Simulation summary

According to optB86b-vdW, YScIn2N4 [Pmm2, no. 25] has a mean atomic volume of 12.9 Å3/atom.
At the DFT (PBE) level, ZrSi2O6 [C2, no. 5] shows a mean atomic volume of 16.2 Å3/atom.
At the r2SCAN meta-GGA level, ordered Ta0.4Nb0.6N [R-3m, no. 166] shows a mean atomic volume of 10.7 Å3/atom.
According to SevenNet-l3i5 (machine-learned potential), Mg6ZnO7 [C2/m] (-0.5% biaxial strain in the (100) plane) has a mean atomic volume of 9.6 Å3/atom.
At the DFT (PBE) level, LaGdV2O8 [I-4m2, no. 119] shows a mean atomic volume of 14.8 Å3/atom.
According to GFN1-xTB (tight binding), Ga5AlN6 [Cm, no. 8] ((001) plane strained biaxially by +1.6%) has a mean atomic volume of 13.1 Å3/atom.
At the EAM (force field) level, TiTa [Cmmm, no. 65] ((001) plane strained biaxially by +3%) shows a mean atomic volume of 18.5 Å3/atom.
At the PW91 level, V6AsN2 [P312, no. 149] shows a mean atomic volume of 12.5 Å3/atom.
According to PET-MAD-S 1.6 (machine-learned potential), InAl2N3 [Cmc2_1, no. 36] has a mean atomic volume of 11.9 Å3/atom.
According to MACE-MPA-0 (machine-learned potential), Sr2AlTaSe6 [C2/m, no. 12] has a mean atomic volume of 25.5 Å3/atom.
According to DFT (PBE), PtIr3Ge4 [Pm] has a mean atomic volume of 16.3 Å3/atom.
According to GFN1-xTB (tight binding), zinc-blende InP [F-43m] (-1% biaxial strain in the (001) plane) has a mean atomic volume of 26.5 Å3/atom. As measured, unstrained InP (F-43m) has a volume of 25.27 Å³/atom (diffraction).
At the PBE+D3(BJ) level, CuCl2 [P4/mmm, no. 123] shows a mean atomic volume of 24.9 Å3/atom. In experiments on CuCl2 (C2/m), the volume is 21.92 Å³/atom (diffraction).
According to MACE-MPA-0 (machine-learned potential), Ti3Al5 [Pmmm, no. 47] has a mean atomic volume of 16.0 Å3/atom.
According to DFT (PBEsol), wurtzite AlSb [P6_3mc, no. 186] ((11-20) plane strained biaxially by +1.2%) has a mean atomic volume of 29.6 Å3/atom. In the lab, unstrained AlSb (F-43m) shows a volume of 28.86 Å³/atom (diffraction).
According to GFN1-xTB (tight binding), ordered Sn0.25Ge0.75 [P3m1, no. 156] has a mean atomic volume of 26.1 Å3/atom.